Calculations on SrNiSi2 [R3m] with DFT (PBEsol) yield an energy of formation of -0.54 eV per atom.

Calculations on YSc3GeBiTe2 [Pm] with DFT (PBEsol) yield a longitudinal speed of sound in a polycrystal of 4.378 km/s, a transverse speed of sound in a polycrystal of 2.509 km/s and an elastic Debye temperature of 283.8 K.

Calculations on P substituting for C (site 2 of 4) in Hf5Ti2C7 [C2/m] (1 in 21) with r2SCAN+SOC (remark: doubtful: it includes the strain energy of another functional's geometry) yield a substitution energy of 0.76 eV.

With PBEsol+D3, we obtain for an As-for-Se substitution (As(Se)) (2-fold site) in Ga5P3Se3 [Pm] (site fraction 1/9) a theoretical widest gap near the Fermi level of 0.737 eV and a theoretical gap between filled and empty levels of 0.000 eV.

Calculations on Zn2In2PNO2 [Pm] with SevenNet-l3i5 (machine-learned potential) yield a transverse speed of sound in a polycrystal of 2.284 km/s and an elastic Debye temperature of 302.1 K.

Calculations on a Na-for-Ba substitution (Na(Ba)) (site 2 of 2) in Ba3HfSn2O9 [P-3m1] (site fraction 1/9) with DFT (PBEsol) (remark: doubtful) yield a net spin moment of the cell of 0.979 μB.

With DFT (PBEsol), we obtain for a neutral Se vacancy (site 2 of 2) in Y8PSe4S3 [R-3m] (32-atom cell, from the pure elements) a defect formation energy of 3.86 eV.

Calculations on a Ga-for-Ge substitution (Ga(Ge)) in Hf3Zr2Ge3 [P6_3/mcm] (site fraction 1/12) with HSE06 hybrid DFT yield a substitution energy of 0.57 eV.

With r2SCAN meta-GGA, we obtain for Ni substituting for Co in CrMn2Co [Fm-3m] (1 in 8) (remark: doubtful) a density of states within about 0.4 eV of the Fermi level of 0.339 states/eV per atom, a spin polarisation near the Fermi level of 78.52 %, a net spin moment of the cell of 41 μB and a largest spin moment on one atom of 3.493 μB.

Calculations on a neutral missing Cl atom (v(Cl)) in RbLi2InCl6 [R-3] (30 atoms per supercell, pure elements as reference) with r2SCAN meta-GGA yield a defect formation energy of 3.27 eV.

With HSE06 hybrid DFT, we obtain for MoAs2 [C2/m] a density of states within about 0.2 eV of the Fermi level of 0.216 states/eV per atom.

With OFR2, we obtain for Zr2RuOsFe2Sn2 [P-42m] (remark: doubtful: it includes the strain energy of another functional's geometry) an energy of mixing from ZrRuFeSn and ZrOsFeSn in the P-43m structure of -1.325 meV/atom.

Calculations on Cl substituting for Te in kotulskite (PdTe) [P63/mmc] (1 in 24) with HSE06 hybrid DFT (remark: doubtful) yield a density of states within about 0.4 eV of the Fermi level of 0.352 states/eV per atom.

Measurements on undoped Sc2O3 (Ia-3) find a band gap of 5.7 eV. With r2SCAN meta-GGA, we obtain for a Sn-for-Sc substitution (Sn(Sc)) (site 2 of 2) in cubic Sc2O3 [Ia-3] (site fraction 1/16) a theoretical widest gap near the Fermi level of 3.378 eV and a theoretical gap between filled and empty levels of 0.434 eV.

Calculations on Mg4Rh2PtAu [R-3m] with DFT (PBEsol) yield a density of states within about 0.4 eV of the Fermi level of 0.268 states/eV per atom.

Calculations on a neutral In vacancy (site 2 of 7) in In7NAs6 [R3m] (42-atom cell) with DFT (PBEsol) (remark: doubtful: the moment doesn't fit the electron count, so bands are partly filled on this k-mesh) yield a net spin moment of the cell of 1.654 μB and a largest spin moment on one atom of 0.382 μB.

Calculations on MnCo5Ga2 [I4/mmm] with PET-OMat-S (machine-learned potential) yield an energy of formation of -0.12 eV per atom.

Calculations on Pu2Ir [P31m] with DFT (PBEsol) yield a density of states within about 0.4 eV of the Fermi level of 3.250 states/eV per atom, a spin polarisation near the Fermi level of 80.97 % and a largest spin moment on one atom of 5.077 μB.

Calculations on the W4Ni3 (010) surface [Cm] (4.0 Å slab) with DFT (PBEsol) (remark: doubtful: the cell's symmetry or starting geometry may have kept it from a lower structure) yield a density of states within about 0.2 eV of the Fermi level of 1.303 states/eV per atom.

With r2SCAN meta-GGA, we obtain for Pb substituting for Ag (site 3 of 4) in Pt3Ag2 [P1] (1 in 12) a substitution energy of -0.25 eV.

With DFT (PBEsol), we obtain for ScAuZnIn [F-43m] a volume of 18.1 Å³ per atom.

With r2SCAN-L, we obtain for Rb2PtH6 [Fm-3m] a theoretical band gap of 4.17 eV.

With mBEEF, we obtain for neutral H at an interstitial site (H(i)) in GeSi11 [R3] (cell size N_atoms = 48) (remark: doubtful: the moment doesn't fit the electron count, so bands are partly filled on this k-mesh) a net spin moment of the cell of 0.750 μB and a largest spin moment on one atom of 0.083 μB.

With BLYP, we obtain for a neutral Sb antisite on the Ir site (Sb(Ir)) (next to 6 La and 3 Sb) in LaIrSb [P31m] (27 atoms per supercell, pure elements as reference) (remark: doubtful: it includes the strain energy of another functional's geometry) a defect formation energy of 2.73 eV.

With HSE06 hybrid DFT, we obtain for a neutral missing Zr atom (v(Zr)) (next to 4 C and 2 N) in ZrNbCN [Pmm2] (cell size N_atoms = 32) a density of states within about 0.4 eV of the Fermi level of 0.236 states/eV per atom.

With HISS, we obtain for V2OF4 [C2/c] a theoretical band gap of 3.99 eV.

With mTASK, we obtain for MgAg2SiTe3S [Cm] a hole mass (harmonic mean over directions) of 0.597 m_e.

Calculations on a neutral missing Sn atom (v(Sn)) (13-fold site) in Nb2Ru3Sn2 [R3m] (cell size N_atoms = 28) with r2SCAN meta-GGA yield a theoretical gap between filled and empty levels of 0.000 eV.

Calculations on NaCu2H2Se2O10 [C2/m] with DFT (PBEsol) yield a largest spin moment on one atom of 0.272 μB.

Calculations on HfMn4Ga [F-43m] with DFT (PBEsol) yield a density of states within about 0.4 eV of the Fermi level of 1.268 states/eV per atom, a spin polarisation near the Fermi level of 14.89 % and a largest spin moment on one atom of 0.284 μB.

In experiments on Bi2OS2 (P4/nmm), the optical gap is 0.99 eV (from a Tauc plot that assumes a direct transition, at an unstated temperature, by diffuse reflectance, on a powder). Calculations on Bi2OS2 [C2/m] with DD-r2SCANH yield a theoretical band gap of 2.24 eV.

Calculations on the Co3Ag3Cu (11-20) surface [R3m] (5.3 Å slab) with DFT (PBEsol) yield a work function of 4.38 eV.